crystal	measured	method	remark	maximum zone-center phonon frequency (no LO-TO splitting) [1/cm]
B1 barium oxide	highest zone-centre phonon 146 cm⁻¹ (infrared TO mode)	PET-OMAD, harmonic, on a structure that the potential relaxed and DFT didn't	without LO-TO splitting	88